Simulation summary

Task: estimate the DFT (r2SCAN) result for cubic intermetallic CoAl2 in Fm-3m.
Answer: C44 52.49 GPa, ν (Hill average) 0.309, longitudinal sound velocity vl (polycrystalline) 6.878 km s⁻¹, transverse wave speed cT in a polycrystalline solid 3.617 km s⁻¹ and ΘD (elastic) 491.7 K

Q: What does PET-MAD-S 1.6 (machine-learned potential) give for tetragonal indium gallium arsenide (In2GaAs3) in I4/mmm?
A: The formation energy per atom is -0.07 eV per atom.

Task: estimate the DFT (r2SCAN) result for tetragonal AuLa2LiO2Te2 in P-4m2.
Answer: formation energy per atom -2.32 eV per atom

Q: What does optB88-vdW give for tetragonal intermetallic Ti2Fe3Al in P4/mmm ([001] axis strained by +3%, remaining dimensions unchanged)?
A: The density of states N(E) averaged over approximately EF ± 0.2 eV is 0.937 states/eV per atom.

Task: estimate the OFR2 result for LaY2Co2B2N3 in I4/mmm.
Answer: density of states N(E) averaged over approximately EF ± 0.2 eV 0.266 states/eV per atom

Q: What does hybrid DFT (HSE06) give for tetragonal lanthanum iron silicide (LaFeSi3) in I4mm ([110] axis strained uniaxially by -3%)?
A: The computed band gap is 0.00 eV.

Q: What does DD-r2SCANH give for cubic MnTiF6 (manganese hexafluorotitanate) in Fm-3m (-1.5% biaxial strain parallel to (111))?
A: The net spin moment is 0.62 Bohr magnetons per atom.

Q: What does BEEF-vdW give for hexagonal intermetallic Fe2Sn in P63/mmc?
A: The density of states N(E) averaged over approximately EF ± 0.2 eV is 0.936 states/eV per atom, the spin polarization P close to the Fermi level is -57.87 % and the largest on-site spin moment is 2.517 μB.

Task: estimate the DFT (r2SCAN) result for AlB2-type TiB2 in P6/mmm.
Answer: C33 467.0 GPa, C44 267.3 GPa, ν (Hill average) 0.117, longitudinal sound velocity vl (polycrystalline) 11.70 km s⁻¹, transverse wave speed cT in a polycrystalline solid 7.707 km s⁻¹ and ΘD (elastic) 1230 K
In experiments on it, the C33 is 462 GPa (hexagonal), the C44 is 262.6 GPa (single crystal, 300 K), the Poisson's ratio is 0.11 (AlB2 type), the longitudinal speed of sound is 10.91 km/s (typical polycrystalline ceramic, density 4.48 g/cm3), the transverse speed of sound is 7.32 km/s (ceramic, density 4.48 g/cm3) and the Debye temperature is 807 K (calorimetric, low-temperature heat capacity).

Task: estimate the DFT (PBEsol) result for Ta2Nb2SiC2 in R3m (-1.2% biaxial strain in the (0001) plane).
Answer: density of states N(E) averaged over approximately EF ± 0.2 eV 0.640 states/eV per atom and average in-plane normal stress (+ tensile, − compressive) -4.216 GPa

Q: What does optPBE-vdW give for rhombohedral intermetallic FeCoPt5 in R3m ([0001] axis strained uniaxially by +0.5%)?
A: The net spin moment is 0.87 Bohr magnetons per atom.

Q: What does AM05 give for tetragonal intermetallic Nb3WFe2 in P4/mmm?
A: The net spin moment is 0.26 Bohr magnetons per atom.

Task: estimate the DFT (r2SCAN) result for high-pressure clinoenstatite (MgSiO3) in C2/c.
Answer: volume per atom 10.0 Å³/atom
Experimentally, MgSiO3 (Pbca) has a volume of 10.39 Å³/atom (diffraction).

Task: estimate the r2SCAN+D3(BJ) result for triclinic C7H6N4S in P-1 (at 1.5 GPa) (remark: without LO-TO splitting).
Answer: top zone-centre optical mode 3156 1/cm

Task: estimate the MACE-MPA-0 (machine-learned potential) result for monoclinic Cd3SbBr3 in Pm.
Answer: lowest ω_opt(Γ) (< 0 if imaginary) 18.36 1/cm

Task: estimate the DFT (PBEsol) result for tetragonal yttrium bismuth oxide (YBiO4) in I41/amd.
Answer: volume per atom 15.4 Å³/atom

Task: estimate the DFT (PBEsol) result for tetragonal sodium iron sulfide (NaFeS2) in I-42d (lattice fixed to that of AgFeS2).
Answer: largest on-site spin moment 2.530 μB

Q: What does GW (G0W0 from r2SCAN) give for CuSnO2 in C2/m (-3% biaxial strain in the (010) plane)?
A: The computed band gap is 2.05 eV.

Task: estimate the r2SCAN+D3(BJ) result for hexagonal MoSe2 (molybdenum diselenide) in P-6m2 (at 1.5 GPa).
Answer: computed minimum vertical band gap 1.609 eV
In experiments on MoSe2 (P63/mmc) at ambient pressure, the smallest direct gap is 1.57 eV (300 K, A exciton transition energy, exciton binding not added).

Q: What does PET-OMat-S (machine-learned potential) give for orthorhombic intermetallic PtNi7 in Cmmm (+2.4% biaxial strain parallel to (001))?
A: The elastic strain energy is 8.830 meV per atom and the average in-plane normal stress (+ tensile, − compressive) is 4.779 GPa.

Q: What does hybrid DFT (HSE06) give for hexagonal intermetallic La2Pt8NiPd in P6/mmm?
A: The density of states N(E) averaged over approximately EF ± 0.4 eV is 0.539 states/eV per atom.

Task: estimate the DFT (PBEsol) result for trigonal AlSiSb in P3m1 (+3% biaxial strain parallel to (11-20)).
Answer: volume per atom 27.2 Å³/atom

Task: estimate the MS-B86bl result for triclinic CuMg2As2O8 in P-1.
Answer: largest on-site spin moment 0.675 μB

Q: What does DFT (r2SCAN) give for trigonal cesium sodium cadmium antimonide (CsNaCd2Sb2) in P-3m1?
A: The lattice parameter a is 4.879 Å, the unit-cell parameter c is 9.560 Å, the crystallographic density Dx is 5.260 g cm⁻³, the average nearest-neighbor distance is 3.103 Å, the minimum first-shell coordination distance d_min of Cd is 2.875 Å and the distance from cadmium to the furthest atom in its first coordination sphere is 3.417 Å.